Computed values

We ran r2SCAN on PtAc2CaGe2 [Pnma] (no spin) and found that its calculated bandgap energy is 0.00 eV.

When alpha-uranium tetrafluoride oxide is calculated with HSE06, the calculated bandgap energy is 4.76 eV.

We ran PBE on SrBaGe2 [Pmmn] and found that its magnetic moment is 0.00 μB per atom.

In experiments on NpBi (Fm-3m), the ordered moment is 2.42 μB (for Np). We ran r2SCAN on rock salt neptunium monobismuthide and found that its max. atomic moment is 3.86 μ_B and its magnitude of the spin polarization at the Fermi level is 77 %.

We ran r2SCAN on MoRuP [Pnma] and found that its magnetic moment is 0.00 μB per atom.

We ran PBEsol on PdAgGe [P-62m] and found that its mass density is 9.94 g/cm³ and its total density of states (TDOS) at E_F is 0.36 per eV per atom.

We ran HSE06 on CuPbBr3 [Cmcm] and found that its calculated bandgap energy is 2.68 eV.

We ran an optimally tuned hybrid (PBE-based, with a spin-orbit correction) on Be4LaNaN4 [I422] and found that its calculated difference between the minimum direct gap and the fundamental gap with the optimally tuned hybrid functional is 0.07 eV.

We ran r2SCAN on AlSi38BC38N2 [Pm] and found that its magnetic moment is 0.00 μB per atom.

When a neutral O vacancy in MnSb2O6 [P-31m] is calculated with r2SCAN+U, the vacancy-induced change in total magnetic moment is 0.00 μ_B.

We ran HSE06 on Cs6S11 [P1] and found that its calculated direct gap E_g^dir is 2.48 eV.

We ran r2SCAN+U ΔSCF, scaled to measurement on SrS2 [I4/mcm] and found that its est. lowest Eu(II) 4f-to-5d transition energy in absorption is 2.32 eV.

When LiBiO2 [R-3m] is calculated with r2SCAN+rVV10, the E_f is -1.45 eV atom⁻¹.

When TiZrAs [I4/mmm] is calculated with r2SCAN+rVV10, the average volume per atom is 17.6 Å³ per atom.

When B2TeSe [P-3m1] is calculated with HSE06+D3, the calculated bandgap energy is 2.11 eV.

When Sn2Cu2La [P4/nmm] is calculated with r2SCAN, the mass density is 7.79 g/cm³, the E_compound − E_competing phases is -23 meV per atom, the cohesive energy (E_coh) is 4.13 eV atom⁻¹ and the total density of states (TDOS) at E_F is 0.39 per eV per atom.

When La2SbP [R-3m] is calculated with r2SCAN+rVV10, the magnetic moment is 0.00 μB per atom.

We ran r2SCAN on the AlN supercell containing an additional 1 B, 1 Sc and 1 H and lacking 2 Al (net charge −1, configuration 09539b) and found that its energy relative to the initial configuration is -2.29 eV.

We ran the learned potential PET-MAD (on structures that it relaxed and DFT didn't) on Ca2PBr [I41/amd] (ion: Ca, by: vacancy) and found that its Ca vacancy migration barrier from a machine-learned potential is 0.77 eV and its ML-potential V_Ca diffusion barrier E_mig for transport in all three directions is 1.65 eV.

We ran VASP (PBEsol, Makov-Payne) on fourfold-coordinated vacancy next to Nb and Mg in polar HfO2 at Δμ(O) = −4 eV and found that its trap depth of the first electron is 1.75 eV, its relaxation energy E_rel of the first electron is 0.888 eV and its U value of the defect is 0.478 eV.

When the C point defect in the GaN host is calculated with VASP (PBE+U), the transition level referenced to the VBM is 0.8810 eV, the temperature of the DLTS peak is 402 K, the photoluminescence energy is 2.05 eV and the radiative C_n is 0.485 10⁻¹³ cm³/s.

When Cu5Pd [F-43m] is calculated with PBE, the E_f is 0.04 eV atom⁻¹.

When the (100) HfNF surface [P21/c] is calculated with r2SCAN, the γ_surf is 0.90 J/m^2.

We ran our DFT code (PBE, five facets) on Pd3Hf in the L1_2 structure at hafnium richness 0.73 and found that its {100} area fraction is 18.3 %, its exposure percentage of the dominant crystal planes is 77.3 %, its workfunction spread is 129 meV and its averaged surface stress is 1.71 N/m.